crystal & symmetry & system & method & cell volume per atom [Å^3/atom] & lab value \\
\hline
CK$_2$N$_2$ & C2/m, No. 12 & - & DFT-PBEsol & 17.5 & - \\
ZnHg3Te4 & R3m & - & PET-OMAD-S (machine-learned potential) & 32.9 & - \\
CdPb$_2$SnTe$_4$ & R3m, No. 160 & - & optB88-vdW & 34.1 & - \\
AlTa$_7$ & Cmmm, No. 65 & - & DFT-r2SCAN & 17.7 & - \\
SC16 AsGa & Pa-3, No. 205 & +0.75% (111) biaxial strain & GFN1-xTB (tight binding) & 22.3 & unstrained AsGa (F-43m): volume = 22.59 Å³/atom (diffraction) \\
Ge$_2$HfN$_4$ & R3m, No. 160 & - & PET-MAD-S 1.6 (machine-learned potential) & 11.1 & - \\
SrTe2 & I4/mcm & - & DFT-PBEsol & 33.5 & - \\
NS$_3$Y$_4$ & I4/mmm, No. 139 & - & r²SCAN+SOC & 19.7 & - \\
In$_2$S$_3$Y & P-3m1, No. 164 & - & DFT-HSE06 & 24.7 & - \\
AlLuMgY & F-43m, No. 216 & - & DFT (LDA) & 22.4 & - \\
Ag$_3$LiSe$_4$Ti & P-43m, No. 215 & - & DFT-r2SCAN & 25.6 & - \\
HfO$_3$Sn & R3m, No. 160 & - & PET-MAD-S 1.6+D3(BJ) (machine-learned potential) & 14.3 & - \\
AuCu & Pm-3m & - & DFT-HSE06 & 14.8 & AuCu (P4/mmm): volume = 14.39 Å³/atom (diffraction) \\
Au3Ge & Pm-3m & - & vdW-DF3-opt2 & 17.9 & - \\
C$_2$Nb$_3$VZn$_2$ & P3m1, No. 156 & - & DFT-r2SCAN & 13.9 & - \\
Ca$_2$CoLa$_4$Ni$_3$ & Cm, No. 8 & +1% (001) biaxial strain & HSE12s & 27.1 & - \\